Benchmark for TlIn5Se7 (P21/m)

Volume: calculated: r²SCAN+rVV10 26 Å³/atom | lab: 25.80 Å³/atom (diffraction)